We ran DFT-PBEsol on PdNiSn4 (space group #123) (+2.25% axial strain in the [001] direction) and found that its mean atomic volume is 21.2 Å3/atom.
We ran PBEsol+D3 on Mg6S2SeTe3 (space group #156) and found that its harmonic mean of the directional hole effective masses is 0.503 mₑ.
We ran rev-vdW-DF2 on 3R-WS2 (space group R3m) and found that its harmonic mean of the directional hole effective masses is 0.679 mₑ. As measured, WS2 (single-layer 2H, P63/mmc) has a hole mass of 0.45 m_e (monolayer, doped, 85 K, ARPES).
When Ni3Ir2Co5 (space group #156) is calculated with PET-OMat-S (machine-learned potential) (remark: without LO-TO splitting), the ω_max(Γ) is 285 cm⁻¹.
When HfPt2Se3Te3 (space group #156) is calculated with rVV10, the ΔEf is -0.47 eV/atom.
We ran DFT-r2SCAN on BeHg3S4 (space group #215) (+2.4% (001) biaxial strain, out-of-plane dimension fixed) and found that its strain energy Es is 10.70 meV atom⁻¹ and its ⟨σ∥⟩ (tension positive) is 3.080 GPa.
We ran PET-OMAD-S (machine-learned potential) on InAl5As4Bi2 (space group P3m1) and found that its elastic tensor component C44 is 20.31 GPa, its ν_VRH is 0.318, its longitudinal sound speed in the polycrystalline material is 4.059 km/s, its polycrystalline transverse sound velocity is 2.096 km/s and its Debye temperature from elastic constants is 234.9 K.
We ran PET-OMAD-S (machine-learned potential) on Ge4Sn4S2Te5Se (space group #10) (+3% (001) biaxial strain, out-of-plane dimension fixed) and found that its strain energy Es is 14.68 meV atom⁻¹ and its ⟨σ∥⟩ (tension positive) is 2.873 GPa.